Mg16InAl12 in I-43m was studied in GGA-PBEsol, where its intrinsic (phonon-limited) resistivity along the easy transport direction at room temperature equals 16.84 micro-ohm cm, its resistivity anisotropy ρ_max/ρ_min equals 1.00, its resistivity due to phonon scattering at 77 K, calculated with Ziman's formula equals 2.26 micro-ohm cm, its phonon-limited TCR at room temperature equals 0.376 % per K, its electron momentum relaxation time at room temperature (Drude model) equals 15.4 fs and its unscreened plasma energy ħω_p calculated with the PBEsol functional equals 4.35 eV.
Within an independent-particle absorption spectrum (r2SCAN, shifted to HSE06's gap), α-Sr3(PO4)2 in R-3m (gap: HSE06, wavelength: 589, thickness: 500) is found to have a calculated blueshift of the optical absorption onset from the electronic band gap of 0.41 eV, a 589 nm refractive index of 1.72 and a Δn at 589 nm of 0.005.
Zn2PI in I-42d was studied in r2SCAN's bands fitted to HSE06's (with spin-orbit coupling), where its band-gap energy of the bands employed, from HSE06 with spin-orbit coupling (SOC) equals 2.60 eV.
As measured, Sr2CuO3 (Immm) has a band gap of 1.5 eV (single-chain cuprate). distrontium cuprate in Immm was studied in r2SCAN+U, where its calculated Eg (direct) equals 1.84 eV.
Mn3O5(OH) in Cm was studied in Meep, on r2SCAN with the gap of HSE06, where its wire-grid extinction ratio (ER) at λ = 365 nm equals 8.2 dB and its transmittance of the wire-grid polariser at a wavelength of 365 nm equals 81 %.
Within phonons alone in r2SCAN, at 300 K, Ti3CuAl2N in Fd-3m is found to have a r2SCAN electron mean free path at room temperature, including any spin-orbit correction of 2.6 nm and a resistivity due to phonon scattering at room temperature, calculated with the r2SCAN functional and any correction for spin-orbit interaction of 170.41 micro-ohm cm.
Within r2SCAN+U, NaCaMnO4 in Pnma is found to have a net magnetization of 0.0 μB/atom.
a (110)-oriented antiperovskite La3InO surface was studied in r2SCAN+rVV10, where its E_surf equals 1.3 J/m^2.
lead(IV) sulfide in R-3m (wavelength: 355, thickness: 2000, diameter: 80, bias: 5, gap: HSE06, bands: semilocal, permittivity: 17) was studied in HSE06, with r2SCAN's spin-orbit correction (remark: with an input set by hand), where its calculated photodiode Eg equals 0.87 eV.
Within r2SCAN meta-GGA, La3Sn7 in Cmmm is found to have a principal plasma energy ratio ħω_p,mid/ħω_p,max of 0.88, a solar-weighted absorptance of a planar surface of 34 %, a light transmittance τv of a layer of thickness 10 nm under daylight illumination of 22 %, a plasmonic figure of merit −ε′/ε″ at 633 nm of 0.22, a reflectance at 633 nm of 62 % and a difference in %R between polarizations (λ = 633 nm) of 5 points.
Within r2SCAN meta-GGA, Sc2GaSn3 in I41/amd is found to have a volume of 22 Å^3/atom.
a (01-11)-oriented ditantalum nitride surface in P-3m1 was studied in r2SCAN meta-GGA, where its E_vac − EF equals 3.8 eV.
Within r2SCAN meta-GGA, Nb4V2Si5 in Ibam is found to have a rigidity modulus of 130 GPa and a Young's modulus (Y) of 323 GPa.
In experiments on ZnV2O6 (monoclinic ambient phase, C2/m), the bulk modulus is 129 GPa (300 K, high-pressure synchrotron powder XRD). Within r2SCAN meta-GGA, columbite-type zinc metavanadate is found to have a K0 of 161 GPa.
In3GaP4 in I-42m (temperature: 300) was studied in HSE06 hybrid DFT, where its c-axis lattice thermal conductivity at room temperature from the Boltzmann transport equation with HSE06 equals 44.88 W m-1 K-1.
Within r2SCAN meta-GGA, silver orthosilicate in P42/n is found to have a ΔHf of -1.1 eV per atom.
YRh3Si2 in Imma was studied in time-dependent r2SCAN, where its main EELS peak energy (TDDFT) equals 20.1 eV.
a (0001)-oriented NaSn2As2 surface in R-3m was studied in r2SCAN+rVV10, where its E_surf equals 0.7 J/m^2.
In experiments on SrMoO4 (I41/a), the density is 4.662 g/cm³ (scheelite). scheelite-type strontium molybdate in I41/a was studied in r2SCAN meta-GGA, where its density equals 4.69 g/cm3, its energy above the convex hull of competing phases equals -254 meV atom⁻¹ and its cohesive energy equals 5.89 eV per atom.
Within r2SCAN+rVV10, a (230)-oriented Cd4Se3S surface in Pmn21 is found to have an E_surf of 0.5 J/m^2.
kagome-staircase nickel orthovanadate (temperature: 300) was studied in r2SCAN+U, where its four-phonon scattering fraction for heat-carrying modes at room temperature from the Boltzmann transport equation with r2SCAN+U equals 3.0 % and its phonon mean free path at 50% cumulative lattice thermal conductivity at room temperature (BTE, r2SCAN+U) equals 79.9 nm.
Within r2SCAN meta-GGA, barium zinc oxysulfide in Cmcm is found to have a lattice thermal conductivity κa at room temperature from r2SCAN BTE calculations of 3.33 W m-1 K-1, a b-axis lattice thermal conductivity at room temperature from the Boltzmann transport equation with r2SCAN of 2.56 W m-1 K-1, a κL,c(300 K) from DFT (r2SCAN) + phonon BTE of 4.09 W m-1 K-1, a κ-weighted median phonon MFP (r2SCAN, BTE, 300 K) of 26.2 nm, an isotopically pure average lattice thermal conductivity at room temperature (r2SCAN, BTE) of 3.35 W m-1 K-1 and a four-phonon contribution to the total scattering rate of heat-carrying phonons at room temperature (BTE, r2SCAN) of 9.4 %.
NiCoV4O12 in C2 was studied in r2SCAN+U (remark: the magnetic order is undecided), where its largest local moment equals 2.59 Bohr magnetons, its spontaneous magnetization equals 0.24 T and its lowest energy among non-FM spin configurations, referenced to FM equals 0.0 meV per magnetic atom.
Within r2SCAN meta-GGA, Ca3Sn5 in Cmcm is found to have a K0 of 40 GPa.
TiFeAs in P-62m was studied in Meep, on r2SCAN, where its wire-grid extinction ratio (ER) at λ = 248 nm equals 36.7 dB and its transmittance of the wire-grid polariser at a wavelength of 248 nm equals 43 %.
Within Boltzmann transport at a constant relaxation time (r2SCAN's bands fitted to HSE06's, with spin-orbit coupling), Mg2CdZnS4 in Pmn21 (temperature: 600, bands: hse06, doping: 21) is found to have a maximum p-type power factor at 600 K (τ = 10 fs) of 33.4 μW/(cm K²), a (S²σ)_max for hole doping along the highest-PF axis (CRTA, τ = 10 fs, T = 600 K) of 38.6 μW/(cm K²) and a best-to-worst-axis S²σ ratio at 600 K, at the hole concentration that maximizes the best-axis S²σ of 1.5.
zirconium pentatelluride in Cmcm was studied in r2SCAN+rVV10, where its net magnetization equals 0.0 μB/atom.
Within r2SCAN meta-GGA, AlZr3N2 in P63/mmc is found to have a rigidity modulus of 123 GPa and a Young's modulus (Y) of 300 GPa.
Within r2SCAN meta-GGA, Mg2HgSe3 in Cc is found to have a volume of 27 Å^3/atom.
Te2O5 in P21 was studied in r2SCAN meta-GGA, where its lattice thermal conductivity κa at room temperature from r2SCAN BTE calculations equals 7.06 W m-1 K-1, its b-axis lattice thermal conductivity at room temperature from the Boltzmann transport equation with r2SCAN equals 9.14 W m-1 K-1, its κL,c(300 K) from DFT (r2SCAN) + phonon BTE equals 3.48 W m-1 K-1, its κ-weighted median phonon MFP (r2SCAN, BTE, 300 K) equals 48.2 nm, its isotopically pure average lattice thermal conductivity at room temperature (r2SCAN, BTE) equals 6.49 W m-1 K-1 and its four-phonon contribution to the total scattering rate of heat-carrying phonons at room temperature (BTE, r2SCAN) equals 7.9 %.
Within r2SCAN meta-GGA, the (0001) surface of La4SiO2 in R-3m is found to have an E_surf of 0.7 J/m^2.
BaAu2GeSe4 in I222 (temperature: 300) was studied in HSE06 hybrid DFT, where its lattice thermal conductivity along the most conductive direction at room temperature from the Boltzmann transport equation with HSE06 equals 0.90 W m-1 K-1, its directionally averaged lattice thermal conductivity κL of the isotopically pure crystal at room temperature from the HSE06 phonon BTE equals 0.59 W m-1 K-1, its 4ph share of the total scattering rate of heat-carrying phonons at room temperature (HSE06 phonon BTE) equals 20.6 %, its Λ50 at room temperature (phonon BTE, HSE06) equals 7.0 nm, its κ_lat (a axis, 300 K, HSE06 BTE) equals 0.90 W m-1 K-1 and its b-axis lattice thermal conductivity at room temperature (HSE06, phonon BTE) equals 0.24 W m-1 K-1.